Computed values

According to TPSS, the (110) 3C-SiC surface (F4̄3m) (hydrogen-terminated film, 13.9 Å thick) has a valence band maximum below the vacuum level of 5.10 eV.
According to PBEsol, the (110) chalcopyrite AgGaSe₂ surface (I4̄2d) (6.3-Å-thick slab) has a valence band maximum below the vacuum level of 5.75 eV.
According to r2SCAN, a sheet of ZrPtS2Se2 (remark: doubtful) has a valence band maximum below the vacuum level of 5.92 eV.
At the HSE06 level, the (001) surface of Li2HOI (Pnma) (9.9 Å film) shows a valence band maximum below the vacuum level of 6.49 eV.
According to PBE+D3(BJ), an atomically thin sheet of rhombohedral BiI₃ (3 monolayers) has a valence band maximum below the vacuum level of 6.36 eV. As measured, BiI3 (R-3) has an ionisation energy of 6.3 eV (film, ultraviolet photoelectron spectroscopy).
At the PBE level, an atomically thin sheet of ZrSnN₂Cl₂ shows a valence band maximum below the vacuum level of 7.24 eV.
At the MS2 level, an atomically thin sheet of Ga₃Te₂Se (C2/m) (1L) shows a valence band maximum below the vacuum level of 5.32 eV.
At the vdW-DF-C09 level, the (11-20) surface of Li4AgCuSb2 (R3m) (9.2 Å film) shows a valence band maximum below the vacuum level of 3.46 eV.
According to PBE, an atomically thin sheet of CrBr₂Cl has a valence band maximum below the vacuum level of 6.30 eV.
At the PBE level, the (001) Mg₄Zn₃O₇ surface (C2/m) (13.4-Å-thick slab) shows a valence band maximum below the vacuum level of 5.40 eV.
According to PBEsol, the (110) surface of CuBS2 (I-42d) (3.5 Å film) has a valence band maximum below the vacuum level of 5.88 eV.
According to HSE06, the (110) zinc-blende BP surface (16.0-Å-thick slab) has a valence band maximum below the vacuum level of 5.94 eV.
At the PBE level, the (100) Na₃AsSe₄ surface (P4̄2₁c) (11.1-Å-thick slab) shows a valence band maximum below the vacuum level of 5.56 eV.
At the PBE level, a (001)-oriented slab of SnO₂ (about 8 Å thick, with germanium in place of the outermost tin) shows a valence band maximum below the vacuum level of 7.37 eV.
According to PW91, the (112̄0) ordered ZnS₀.₈Se₀.₂ surface (R3m) (3.9-Å-thick slab) has a valence band maximum below the vacuum level of 6.22 eV.
According to PBE, the (010) monoclinic Ga₂S₃ surface (9.6-Å-thick slab) has a valence band maximum below the vacuum level of 5.97 eV.